Computed values

[hybrid DFT (HSE06)] Sr2NiRhO6 (space group I4/m, No. 87): calculated bandgap energy = 1.27 eV
[r2SCAN+U] WO(PO4) (space group P212121): volume = 13.8 Å³ per atom [measured: WO(PO4) (Pna21): volume 13.67 Å³/atom (diffraction)]